First-principles data

Task: estimate the rev-vdW-DF2 result for monoclinic AlIn3B2N6 [Cm, monoclinic].
Answer: average first-shell bond length around the In site 2.133 Å

Q: What does PBE give for D023 HfAl3 [I4/mmm] (+2% biaxial strain in the (110) plane)?
A: The V/N is 17.8 Å^3/atom.

Task: estimate the PBE+D3(BJ) result for orthorhombic ReMo2TiS8 [Imm2, orthorhombic] (-0.5% uniaxial strain along [100]).
Answer: V/N 17.2 Å^3/atom

Task: estimate the PBE result for Ba2TiSnO6 [P4/mmm].
Answer: V/N 13.8 Å^3/atom

Task: estimate the GW (G₀W₀@PBE) result for Pb2SSe [R-3m] (at 2 GPa).
Answer: calculated direct gap E_g,dir 0.686 eV
As measured, PbS0.5Se0.5 (alloy, Fm-3m) at ambient pressure has a band gap of 0.33 eV (300 K).

Q: What does PBE give for a 2D form of germanium monosulfide (GeS) (+1.5% uniaxial strain along a shortest lattice vector, other dimensions held) (remark: without LO-TO splitting)?
A: The highest-frequency Γ mode without LO–TO splitting is 334 1/cm.

Task: estimate the PBE result for cubic SnIn [Pm-3m, cubic] (remark: doubtful: it includes the strain energy of another functional's geometry).
Answer: relative energy vs. the C2/m polymorph 17.55 meV per atom

Task: estimate the r2SCAN result for orthorhombic Al3Ga3N4As2 [Pmm2, orthorhombic] (+2% uniaxial strain along [010], other dimensions held).
Answer: near-Fermi-level density of states (DOS, window half-width ≈ 0.4 eV) 0.089 states/eV per atom, strain energy 3.762 meV per atom and uniaxial stress σ (positive in tension) 4.386 GPa